{"compound": "BaTh3Au2Ge4", "space_group": "R-3m", "system": "(0001) surface", "method": "r2SCAN", "WF [eV]": 1.51}
{"compound": "Ni2LaSi2", "space_group": "I4/mmm, #139", "system": "(112) slab, spin-restricted", "method": "r2SCAN", "WF [eV]": 3.83}
{"compound": "PtThSi", "space_group": "I4_1md, #109", "system": "(110) slab", "method": "r²SCAN+rVV10", "WF [eV]": 3.70}
{"compound": "ULuSi", "space_group": "P4/nmm, #129", "system": "(001) slab", "method": "r2SCAN", "WF [eV]": 2.90}
{"compound": "LaRhPb", "space_group": "P-62m", "system": "(10-10) surface", "method": "PBE", "WF [eV]": 2.98}
{"compound": "Ba2CuS", "space_group": "P-3m1", "system": "(01-12) surface", "method": "PBE", "WF [eV]": 2.30}
{"compound": "LaCoSi", "space_group": "P4/nmm", "system": "(001) surface", "method": "PBE", "WF [eV]": 2.13, "experimental value": "LaCoSi (P4/nmm): work function 2.7 eV"}
{"compound": "Au2Th2Ba", "space_group": "I4/mmm, #139", "system": "(110) slab", "method": "r2SCAN", "WF [eV]": 3.01}
{"compound": "Al4Co2CaSi3", "space_group": "P-3m1, #164", "system": "(0001) slab, spin-restricted", "method": "r2SCAN", "WF [eV]": 2.07}
{"compound": "Pt3Si", "space_group": "I4/mcm, #140", "system": "(211) slab", "method": "r2SCAN", "WF [eV]": 5.33}
{"compound": "Zn2Pt4Cs", "space_group": "P4/mmm, #123", "system": "(001) slab", "method": "PBE", "WF [eV]": 1.37}
{"compound": "ZnRhZr", "space_group": "Cmcm, #63", "system": "(130) slab", "method": "r²SCAN+rVV10", "WF [eV]": 3.96}
{"compound": "Ir2BaP2", "space_group": "I4/mmm, #139", "system": "(001) slab", "method": "r²SCAN+rVV10", "WF [eV]": 1.87}
{"compound": "DyCa2Si3", "space_group": "Pnma, #62", "system": "(610) slab", "method": "r2SCAN", "WF [eV]": 3.51}
{"compound": "IrGa2", "space_group": "Fm-3m", "system": "(110) surface", "method": "r2SCAN", "WF [eV]": 4.61}
{"compound": "AcRh", "space_group": "Pm-3m", "system": "(210) surface", "method": "PBE", "WF [eV]": 2.56}